| Crystal | Symmetry | Case | Theory | Remark | Computed energy band gap [eV] | experimental value |
|---|---|---|---|---|---|---|
| ReO3-type tungsten trioxide | - | (111)-plane biaxial strain: +1.6% | HSE06@PBE | - | 2.13 | unstrained WO3 (phase not stated): band gap 2.8 eV (indirect, approximate) |
| B₂N₃Sc | Cmcm | under an applied pressure of 4 GPa | rev-vdW-DF2 | - | 1.49 | - |
| LaAlO₃ (lanthanum aluminate) | P3m1 | - | GW (G₀W₀@PBE) | - | 3.54 | LaAlO3 (perovskite): band gap 5.6 eV (d-state bandgap) |
| SSeZn₂ | P4̄m2 | - | PBE | - | 1.47 | - |
| N₃RuTaZr | P6̄ | - | PBEsol | - | 0.00 | - |
| N₂STi₂ | Cmc2₁ | - | PBEsol | - | 1.35 | - |
| As₂CoMnSr | I4̄m2 | (001) biaxial strain, ε_∥ = +1.6%, ε_⊥ = 0 | RPBE | doubtful | 0.00 | - |
| Li₂NbO₆V | Amm2 | - | HSE06 | - | 3.75 | - |
| Co₂Cu₂Ni | R3m | (0001)-plane biaxial strain: -1.5% | PBEsol | - | 0.00 | - |
| NbTi₇ | Im3̄m | - | PBEsol | - | 0.00 | - |
| WSeS (tungsten sulfoselenide) | P6̄m2 | (0001)-plane biaxial strain: +1.2% | HSE06@PBE | - | 0.97 | WSeS (P3m1): optical gap 1.89 eV (film, 1 layer, 4 K, reflectance contrast and photoluminescence) |
| HfO₈SiZr₂ | Amm2 | with the lattice vectors of HfZr₂GeO₈ | PBEsol | - | 3.31 | - |
| Hf3ZrO8 | I-42m | - | PBEsol0 | - | 6.84 | - |
| Pb₂ZrTiO₆ (PZT 50/50) | P4mm | - | PBE | - | 1.77 | - |
| WTe₂ (tungsten ditelluride) | - | two-dimensional crystal, ε_biax = -0.75% in plane | HSE06@PBE | doubtful: the step to a band edge, which was taken from another method's bands, may not hold here | 1.70 | - |
| InSbSe₂Te | R3m | with the lattice vectors of BiSbSe₂Te | GW (G₀W₀@PBE) | - | 0.66 | - |
| Zn2SiGeN4 | Pc | +1% biaxial strain in the (001) plane | HSE06@PBE | - | 4.04 | - |
| TiSn3Se8 | Cmmm | at 1 GPa | PBEsol | - | 0.00 | - |
| Lu4Ti3O12 | R-3 | -3% biaxial strain in the (0001) plane | PBEsol | - | 3.11 | - |
| SnGe6SeTe6 | Cm | - | PBE | - | 0.44 | - |
| Cu₂LiNaSe₂ | Immm | (001) biaxial strain, ε_∥ = +2%, ε_⊥ = 0 | PBEsol | - | 0.86 | - |
| Si₇Sn | Cm | - | GFN1-xTB (tight binding) | doubtful: the gap is so narrow that the bands may be crossed or inverted | 0.08 | - |
| FeCoB2 | P21/m | +3% uniaxial strain along [100] | LDA | - | 0.00 | - |
| CoAuNi2Si4 | Pm | - | LDA | - | 0.00 | - |